formula & space group & system & observed & functional & calculated band gap [eV] \\
\hline
AlB2-type zirconium diboride & - & under +3% shear between [0001] and [1$\bar{1}$00] & - & PBEsol & 0.00 \\
tetragonal Al$_{2}$GeTe & I$\bar{4}$2d & - & - & B3LYP+SOC & 2.09 \\
CaLiAl & P-62m & on the lattice of CaMgAl & - & r2SCAN & 0.00 \\
tetragonal cadmium tin selenide (Cd$_{4}$SnSe$_{5}$) & I4/mmm & uniaxially strained by -1% along [110] & - & r2SCAN & 0.00 \\
rhombohedral Bi$_{3}$GaAl$_{2}$Rb$_{3}$H$_{3}$ & R3 & uniaxially strained by +3% along [1$\bar{1}$00] & - & GLLB-SC & 0.67 \\
orthorhombic ordered AgBr$_{0.5}$Cl$_{0.5}$ & Cmmm & - & - & DD-r²SCANH & 3.59 \\
tetragonal AlCu$_{2}$BS$_{4}$ & I$\bar{4}$ & (001) biaxial strain, ε = -0.8% & - & r2SCAN & 2.21 \\
hexagonal quicklime (CaO) & P6$_{3}$/mmc & - & CaO (Fm-3m): band gap = 7.0 eV & HSEsol & 4.40 \\
trigonal barium copper selenide (BaCu$_{2}$Se$_{2}$) & P$\bar{3}$m1 & - & BaCu2Se2 (Pnma): band gap = 1.63 eV (diffuse reflectance) & GW (G0W0@HSE06) & 1.51 \\
monoclinic hafnium trisulfide (HfS$_{3}$) & P2$_{1}$/m & uniaxially strained by +4.5% along [010] & unstrained HfS3 (ZrSe3 type, P21/m): optical gap = 1.95 eV (diffuse reflectance spectroscopy) & SOGGA11-X & 3.93 \\
Cu2GaIn3 & P-4m2 & - & - & HSE06 & 0.00 \\
rhombohedral Mg$_{7}$S$_{5}$SeTe & R3m & - & - & HSE06 & 0.82 \\
orthorhombic CaPdAu intermetallic & Imma & - & - & HSE06 & 0.00 \\
tetragonal aluminum monotelluride (AlTe) & I4/mcm & - & - & r2SCAN & 0.00 \\
trigonal ordered Zr$_{0.5}$Hf$_{0.5}$S$_{1.5}$Te$_{0.5}$ & P3m1 & (0001) biaxial strain, ε = +0.5% & - & rVV10 & 0.00 \\
rhombohedral BaSrNBr & R$\bar{3}$m & - & - & HSE06 & 2.44 \\
orthorhombic tungsten(VI) oxide & Pbcn & uniaxially strained by -0.5% along [100] & unstrained WO3 (phase not stated): band gap = 2.7 eV (indirect, approximate) & HSE06 & 2.68 \\
triclinic C$_{6}$H$_{4}$ClNO$_{2}$ & P1 & 3 GPa & - & LDA & 2.80 \\
trigonal SnHfSe$_{3}$Te & P3m1 & - & - & HSE06 & 0.00 \\
triclinic NbS$_{2}$IBr & P$\bar{1}$ & - & - & optB86b-vdW & 1.34 \\
trigonal MgCuInSn intermetallic & P3m1 & - & - & HSE06 & 0.00 \\
monoclinic ordered In$_{0.5}$Ga$_{0.25}$Al$_{0.25}$As$_{0.5}$P$_{0.5}$ & Cm & - & - & r²SCAN+D3(BJ) & 1.16 \\
GaAlN2 & P3m1 & - & - & HSE06 & 4.22 \\
tetragonal RuLiZn$_{2}$ intermetallic & P4/mmm & - & - & HSE06 & 0.00 \\
monoclinic strontium silver arsenide (Sr$_{4}$AgAs) & P2/m & same cell size and shape as Ba$_{4}$AgAs & - & HISS & 0.00 \\
orthorhombic GaK$_{4}$B$_{3}$C$_{4}$ & Imm2 & - & - & HSE06 & 0.00 \\
In2B2PAs3 & Cm & - & - & HSEsol & 0.41 \\
hexagonal Zr$_{2}$N$_{2}$Se & P6$_{3}$/mmc & (0001) biaxial strain, ε = +1% & - & HSE06 & 1.16 \\
orthorhombic TiTaNi$_{2}$Al$_{4}$ intermetallic & Pmm2 & uniaxially strained by -1% along [001] & - & r2SCAN & 0.00 \\
Fe8SbAs2P & Imm2 & - & - & BLYP & 0.00 \\
trigonal Mg$_{6}$Pd$_{2}$Cu intermetallic & P$\bar{3}$m1 & - & - & HSE06 & 0.00 \\
LaInTe & P4/nmm & - & - & PBEsol & 0.00 \\